Calculated properties

We ran HISS+SOC on BaAuZn2Ga (Imm2) (at 2 GPa) and found that its V/N is 21.9 A^3/atom.

We ran GFN1-xTB (tight binding) on InGaAsP (P$\bar{4}$m2) (+1.5% axial strain along [001] at fixed cross-section) and found that its E$_{strain}$ is 1.549 meV atom⁻¹ and its uniaxial stress σ (positive in tension) is 1.342 GPa.

We ran PBEsol on CaBi$_{2}$ZrO$_{6}$ (R$\bar{3}$) and found that its E$_{f}$ is -2.26 eV atom⁻¹.

When In$_{3}$Al$_{2}$P$_{3}$Sb$_{2}$ (R3m) is calculated with PET-OMat-S+D3(BJ) (machine-learned potential), the V/N is 26.8 A^3/atom.

When YCu$_{2}$Ga$_{3}$ (P6/mmm) is calculated with r2SCAN, the E$_{f}$ is -0.43 eV atom⁻¹.

We ran r2SCAN on Rh$_{2}$CuZn$_{3}$ (Cmmm) and found that its E$_{f}$ is -0.39 eV atom⁻¹.

We ran PBEsol on Gd$_{2}$MnFe$_{2}$ (Immm) (external pressure of 7.5 GPa) and found that its DOS within ~0.2 eV of E$_{F}$ is 1.033 states/eV per atom, its spin polarisation near the Fermi level is 0.84 % and its maximum spin magnetic moment on a single atom is 7.073 μ_B.

We ran r²SCANh on Ba$_{2}$AuO$_{2}$Br (R$\bar{3}$m) and found that its calculated lowest direct band-gap energy E$_{dir}$ is 3.324 eV.

We ran LDA on Ti$_{3}$NiCu$_{8}$ (P$\bar{3}$m1) and found that its DOS within ~0.4 eV of E$_{F}$ is 0.718 states/eV per atom.

When BiAlPAs (P$\bar{4}$m2) is calculated with HSE06, the calculated E$_{gap}$ is 0.00 eV.

When SrNiTeO$_{6}$ (P312) (ε$_{biax}$ = +2.4% in the (0001) plane) is calculated with r²SCAN+rVV10, the E$_{strain}$ is 12.87 meV atom⁻¹ and the mean in-plane stress σ$_{∥}$ (positive = tensile) is 6.461 GPa.

When TlCuHfSe3 (Cmcm) is calculated with PBEsol, the ρ is 8.351 g cm⁻³, the mean nearest-neighbor separation is 2.590 Å, the lattice parameter along the a axis is 3.783 Å, the length of lattice vector b is 14.41 Å, the unit-cell parameter c is 9.974 Å and the Tl-site bond length averaged over the 12 nearest neighbours is 3.436 Å. Measurements on it find a = 3.831, b = 14.409, c = 10.124 Å (single crystal, single-crystal X-ray diffraction, on the paper's own axes).

When Sc$_{2}$ZnAl (P4/mmm) (ε$_{biax}$ = +3% in the (110) plane) is calculated with PBEsol, the minimum optical phonon frequency ω$_{min}$ at the Γ point (imaginary modes negative) is 138.9 cm-1.

When Y$_{2}$CuIn (Fm$\bar{3}$m) is calculated with PBEsol, the incompressibility is 70 GPa.

We ran PBEsol on Ga$_{2}$At$_{3}$ (I4$_{1}$/amd) and found that its V/N is 34.8 A^3/atom.

We ran B1WC on chalcopyrite CdGeAs2 (I-42d) (+2.4% shear strain between [001] and [110]) and found that its calculated E$_{gap}$ is 0.38 eV. In experiments on unstrained CdGeAs2 (I-42d), the band gap is 0.53 eV.

We ran PBEsol on Na$_{2}$YSbS$_{4}$ (P2/m) and found that its hole effective mass (harmonic mean over directions) is 0.451 m₀, its modulus of rigidity (Hill average) is 29.23 GPa, its Hill Young's modulus E$_{H}$ is 72.67 GPa, its isotropic Poisson ratio (VRH) is 0.243 and its v$_{L}$ (polycrystal) is 4.899 km s⁻¹.

When Rb$_{2}$AuAs (Cmcm) (at the lattice parameters of Cs$_{2}$AuAs) is calculated with r2SCAN, the mean nearest-neighbor separation is 3.071 Å and the Rb-site bond length averaged over the 15 nearest neighbours is 4.026 Å.

We ran AM05 on Mg$_{3}$Cu$_{3}$Ge (R$\bar{3}$m) and found that its DOS within ~0.2 eV of E$_{F}$ is 0.327 states/eV per atom.

We ran HISS+SOC on Pb$_{2}$Be$_{4}$S$_{3}$Se$_{3}$ (P3m1) (at the lattice parameters of Hg$_{2}$Be$_{4}$S$_{3}$Se$_{3}$) and found that its calculated lowest direct band-gap energy E$_{dir}$ is 0.704 eV.

We ran PBEsol on Li2NaNbSe4 (I-42m) (remark: doubtful) and found that its mean electronic dielectric constant ε$_{∞}$ is 7.153 and its n$_{avg}$ (long-wavelength limit, mean over directions) is 2.674.

When IrAgCu$_{3}$ (Cm) (ε$_{biax}$ = +1.2% in the (001) plane) is calculated with r2SCAN, the largest Ag–ligand distance in the first coordination shell is 2.740 Å and the lattice strain perpendicular to the (001) planes is -0.930 %.

We ran SevenNet-0 (machine-learned potential) on C15 NbCo$_{2}$ ([111] axis strained uniaxially by +1%) and found that its E$_{strain}$ is 0.635 meV atom⁻¹ and its uniaxial stress σ (positive in tension) is 1.581 GPa.

We ran r2SCAN on Lu2O3 (Pbcn) and found that its ε(0) is 17.5. Experimentally, Lu2O3 (Ia-3) has a static permittivity of 12.9 (293 K, at 0.5 to 1.5 MHz).

When Rb2CsNbSe4 (I-42m) is calculated with PBEsol, the V/N is 45.1 A^3/atom.

We ran PBEsol+D3 on La3Au3Bi2SbH3 (R3) and found that its E$_{f}$ is -0.71 eV atom⁻¹.

We ran r2SCAN on chalcopyrite CuAlS$_{2}$ and found that its V/N is 18.4 A^3/atom. In the lab, it shows a volume of 18.57 Å³/atom (diffraction).

When ε-FeSi-type NiSi ([111] axis strained uniaxially by +1.2%) is calculated with HSE06, the V/N is 11.2 A^3/atom. Experimentally, unstrained NiSi (Pnma) has a volume of 12.10 Å³/atom (diffraction).

When ZnO (P6$_{3}$mc) is calculated with LDA, the calculated E$_{gap}$ is 0.68 eV. In experiments on ZnO (phase not stated), the band gap is 3.4 eV (bulk, experimental value).

We ran PBEsol on Zr$_{2}$AgAl (I4/mmm) (at the lattice parameters of Zr$_{2}$ZnAl) and found that its phonon-induced electrical resistivity parallel to the basal plane at 300 K is 18.32 μΩ·cm, its phonon resistivity ρ$_{ph}$ parallel to c at T = 300 K is 37.35 μΩ·cm, its e-ph coupling constant is 0.484 and its electronic MFP λ$_{e}$ (T = 300 K) is 4.795 nm.

We ran HSE06 on CaLaRhPt (Amm2) and found that its minimum optical phonon frequency ω$_{min}$ at the Γ point (imaginary modes negative) is 65.79 cm-1.

When Pt2CuB (P-3m1) is calculated with PBEsol, the minimum optical phonon frequency ω$_{min}$ at the Γ point (imaginary modes negative) is 127.0 cm-1.